Within r2SCAN, ordered Mg0.2Cd0.8Te [I-4m2] (-2% isotropic strain within the (001) plane) (remark: without LO-TO splitting) is found to have a highest zone-center phonon frequency of 278 cm-1. Within r2SCAN+D3(BJ), β-GaS [P63/mmc] (-1.5% uniaxial strain along [0001]) is found to have a volume of 21 Å³/atom. Experiment gives unstrained GaS (P63/mmc) a volume of 21.57 Å³/atom (diffraction).